Na₂AuAs (#63), V_Na⁰ defect, 32-site supercell; PBE; avg. 1NN radial relaxation around the defect (+ outward, − inward) -0.063 angstrom; maximum change in position of a host atom 0.378 angstrom
Sc₂Pt₃Si₂(010) slab (#55), 8.7-Å-thick slab; r2SCAN; DOS within ~0.2 eV of EF 0.455 states/eV per atom
LiC6 (P6/mmm), (10-10) surface, 3.7 Å film; PBEsol; surface energy σ 3.86 J/m2
beta-GaSe (#194); PBE+D3(BJ); average volume per atom 24.6 A^3/atom [lab value: volume 24.13 Å³/atom (diffraction)]
Ge₂AsP, 2D sheet; PBEsol (remark: doubtful: it includes the strain energy of another functional's geometry); E_mix (reference: GeP and GeAs sheets of the same type) 3.138 meV/atom
Si5C (I-4m2), N substituting for C, 1 in 5; PET-OMat-S (machine-learned potential); substitution energy -0.49 eV
alpha-WB(110) slab, 5.5-Å-thick slab; LDA; surface energy σ 3.10 J/m2
In₃GaP₄(11-20) slab (#160), 10.2-Å-thick slab; PBEsol; surface energy σ 0.68 J/m2
wurtzite MgO(10-10) slab (#186), 5.7-Å-thick slab; PBEsol; calculated band-gap energy 2.96 eV [lab value: bulk MgO (magnesia, Fm-3m): band gap 7.8 eV]
SnPb₃F₈ (#221); PBEsol; bulk modulus B0 78 GPa
PbSb2O6-type CaSb₂O₆ (#162), As_Sb defect, 1-in-16 replacement; r2SCAN; cell parameter a 5.231 angstrom; unit-cell parameter c 5.037 angstrom; ⟨dNN⟩ (dopant site, 6-fold coordination) 1.858 angstrom; relative change in volume per atom -0.874 %
AlGaP2 (P-4m2), neutral H interstitial, 32-atom cell, from the pure elements; SevenNet-0+D3(BJ) (machine-learned potential); defect formation enthalpy ΔHf 0.57 eV
SiC (P3m1), (11-20) surface, 9.3 Å film; PBE; work function φ 4.77 eV [lab value: SiC (phase not stated): work function 3.5 eV (thermionic emission)]
InGa₃P₄ (#160), S_P defect (site 1 of 4), x_S = 6.25%; PBEsol; cell parameter a 3.935 angstrom; unit-cell parameter c 38.43 angstrom; ⟨dNN⟩ (dopant site, 4-fold coordination) 2.464 angstrom; relative change in volume per atom 0.510 %
TiNbO₄ (#65); PBEsol (remark: doubtful); DOS within ~0.4 eV of EF 0.481 states/eV per atom; near-EF spin polarization 15.27 %
L10 NiFe (P4/mmm); BLYP; magnetic moment per atom 1.55 μB per atom [lab value: NiFe (alloy, Fm-3m): saturation moment per atom 1.64 μB (magnetic induction)]
TaMoS₄, 2D sheet; LDA; work function φ 6.22 eV
LiCo₂O₄ (#10), V_Co⁰ defect (site 1 of 2), vs. pure elements, 28 atoms/cell; PBEsol (remark: doubtful: it includes the strain energy of another functional's geometry); defect formation enthalpy ΔHf 3.83 eV
SnGeS₂ (#11), 2D sheet, 2 ML; LDA; electron affinity χ 4.22 eV
TaSnS₄ (#10), V_S⁰ defect (next to 2 Sn and 1 Ta), 24-site supercell; PBE+D3(BJ); DOS within ~0.4 eV of EF 0.267 states/eV per atom
TaNb3S8 (P-3m1); rVV10; average volume per atom 20.0 A^3/atom
TaNbO₅(010) slab (#8), 3.8-Å-thick slab; PBEsol; average distance from each atom to its closest neighbor 1.852 angstrom; film thickness (nucleus to nucleus) 2.246 angstrom; minimum nearest-neighbour distance 1.816 angstrom
Si2GeN4 (I-42d); PET-MAD-S 1.6 (machine-learned potential); average volume per atom 10.1 A^3/atom
Ti₂SnS₃Se₃, 2D sheet; PBE; DOS within ~0.4 eV of EF 0.291 states/eV per atom